Computed values

Task: estimate the r2SCAN meta-GGA result for BaSr2MgSn2O8 (P-3m1).
Answer: mean atomic volume 15.3 Å³/atom

Q: What does DFT-LDA give for romarchite (SnO)?
A: The mean atomic volume is 16.7 Å³/atom.
Experiment gives it a volume of 17.48 Å³/atom (diffraction).

Q: What does GFN1-xTB (tight binding) give for SiSn (Fmmm) (-3.6% equibiaxial strain in (010)) (remark: doubtful: it relaxed to a cell whose proportions differ from the given one's by over 8%)?
A: The mean atomic volume is 26.8 Å³/atom.

Q: What does DFT-LDA give for P (Cmce) (+0.5% equibiaxial strain in (010))?
A: The mean atomic volume is 17.1 Å³/atom.
In experiments on unstrained P (Cmce), the volume is 19.03 Å³/atom (293 K, diffraction).